Computed values

1. Ge2Si (space group Fm-3m): DFT (PBEsol) enthalpy of formation 0.34 eV atom⁻¹
2. MgNb2Ni3 (space group P4/mmm): mBEEF calculated band gap E_g 0.00 eV
3. Zr5ScRu2Pt4 (space group I4mm): DFT (r2SCAN) calculated band gap E_g 0.00 eV
4. MgHgTe2 (space group Pmn2_1): r2SCAN+SOC hole conductivity effective mass (directional harmonic mean) 0.191 m₀
5. BaCaOS (space group P6_3mc): DFT (r2SCAN) (remark: doubtful) hole conductivity effective mass (directional harmonic mean) 2.917 m₀
6. Sr2Ca2Bi2S (space group I4/mmm): mBJ electron band mass 0.32 m₀
7. MoPt5 (space group P-62m): EAM (force field) VRH shear modulus G 49.58 GPa, isotropic Young's modulus in the Voigt–Reuss–Hill (VRH) scheme 139.2 GPa, second-order elastic constant C11 343.1 GPa, second-order elastic constant C12 228.0 GPa, second-order elastic constant C13 175.8 GPa, second-order elastic constant C33 328.1 GPa
8. Li3Cl2At (space group Imm2): rev-vdW-DF2 electron band mass 0.39 m₀
9. Ca2Cu3 (space group Immm): DFT (PBEsol) softest optical mode frequency at q = 0 (negative if unstable) 90.73 1/cm, electron-phonon coupling parameter 0.228, electron MFP at room temperature 11.98 nm
10. TaRhNi4 (space group F-43m), +1.5% isotropic strain within the (001) plane: SevenNet-0 (machine-learned potential) total energy per atom referenced to zero strain 3.755 meV/atom, mean in-plane stress σ_∥ (positive = tensile) 3.240 GPa
11. MgZn2Be3As3H3 (space group R3): DFT (LDA) density of states within about 0.4 eV of the Fermi energy 0.144 states/eV per atom
12. ScZr2ZnCu2Al3 (space group Amm2): DFT (r2SCAN) ρ_calc 5.475 g/cc, mean NN distance 2.613 Å, unit cell dimension a 3.995 Å, b 11.42 Å, cell length c 6.661 Å, ⟨d_NN⟩ (Zn site, 9-fold coordination) 2.665 Å
13. Li3YAs2 (space group P-3m1), on the lattice of Li3YP2: hybrid DFT (HSE06) calculated band gap E_g 0.49 eV
14. YFe2Si2 (space group Fmmm): DFT (PBEsol) density of states within about 0.4 eV of the Fermi energy 0.929 states/eV per atom, ω_max(Γ) of the simulation cell 432.9 1/cm
15. V6Mo (space group R-3), -3% isotropic strain within the (0001) plane: hybrid DFT (HSE06) mean atomic volume 13.4 Å³/atom
16. Ag5Al (space group P4/mmm), uniaxial strain ε = +1.5% along [100]: PET-OMAD-S (machine-learned potential) total energy per atom referenced to zero strain 0.821 meV/atom, σ (uniaxial, tension positive) 0.969 GPa
17. Zr4Co4ZnAg (space group C2/m): hybrid DFT (HSE06) calculated band gap E_g 0.00 eV
18. MgTaCo2 (space group P4/mmm): hybrid DFT (HSE06) (remark: doubtful) mean atomic volume 15.1 Å³/atom
19. Ag6S2Se (space group I4/mmm): DFT (r2SCAN) calculated band gap E_g 0.00 eV
20. rocksalt InP, uniaxial strain ε = -1.5% along [111]: M06-SX mean atomic volume 20.2 Å³/atom [measured: unstrained InP (F-43m): volume 25.27 Å³/atom (diffraction)]
21. NiCu2 (space group I4/mmm): optPBE-vdW (remark: without LO-TO splitting) highest Γ-point phonon frequency 237 1/cm
22. Sc2Pt2BiSb (space group P-4m2): DFT (r2SCAN) VRH shear modulus G 53.40 GPa, isotropic Young's modulus in the Voigt–Reuss–Hill (VRH) scheme 139.0 GPa, ω_max(Γ) of the simulation cell 248.4 1/cm, ΔH_mix relative to ScPtSb (F-43m) and ScPtBi (F-43m) 1.777 meV/atom, Hill-averaged Poisson ratio 0.301, longitudinal wave velocity of the polycrystalline aggregate 4.299 km/s
23. Mn5NiSn2N2 (space group I4/mmm): hybrid DFT (HSE06) (remark: doubtful) density of states within about 0.4 eV of the Fermi energy 0.339 states/eV per atom, spin polarisation of the electronic states near the Fermi level -28.64 %, maximum site-projected spin moment 3.852 μ_B
24. As2O3 (space group P31c), at 10 GPa: DFT (PBEsol) softest optical mode frequency at q = 0 (negative if unstable) 92.47 1/cm, orientationally averaged electronic relative permittivity ε_r,∞ 6.505, zero-frequency electronic refractive index (directional average) 2.550 [measured: As2O3 (phase not stated) at ambient pressure: refractive index 1.755 (at 589 nm, cation coordination 3, mean if anisotropic)]
25. Ru3Al2Si (space group Cmmm): DFT (r2SCAN) unit cell dimension a 4.185 Å, b 12.51 Å, cell length c 2.951 Å, ρ_calc 8.281 g/cc, mean NN distance 2.524 Å
26. MgCdGe2As4 (space group I-4), uniaxial strain ε = +1% along [100]: DFT (r2SCAN) softest optical mode frequency at q = 0 (negative if unstable) 59.21 1/cm
27. GeSi3 (space group Pmma), -1% uniaxial strain along [100]: hybrid DFT (HSE06) calculated band gap E_g 1.00 eV
28. Zn2PtO4 (space group Cmmm): DFT (LDA) (remark: doubtful) hole conductivity effective mass (directional harmonic mean) 1.014 m₀
29. MgLaY (space group I4mm), shear strain of +1.12% between the [110] and [001] directions: hybrid DFT (HSE06) density of states within about 0.4 eV of the Fermi energy 0.989 states/eV per atom, total energy per atom referenced to zero strain 0.410 meV/atom, shear stress σ_s 0.379 GPa
30. Ta3NbV2C6 (space group P3m1): DFT (PBEsol) second-order elastic constant C33 573.9 GPa, second-order elastic constant C44 259.0 GPa, Hill-averaged Poisson ratio 0.223, longitudinal wave velocity of the polycrystalline aggregate 7.562 km/s, speed of sound (shear waves, polycrystal) 4.517 km/s, θ_D from the mean sound velocity 684.9 K
31. CdHgZn2Se4 (space group P-42m): Stillinger-Weber (force field) bulk modulus B 59 GPa
32. Zr3SiC (space group Pm-3m): SevenNet-l3i5 (machine-learned potential) (remark: without LO-TO splitting) highest Γ-point phonon frequency 353 1/cm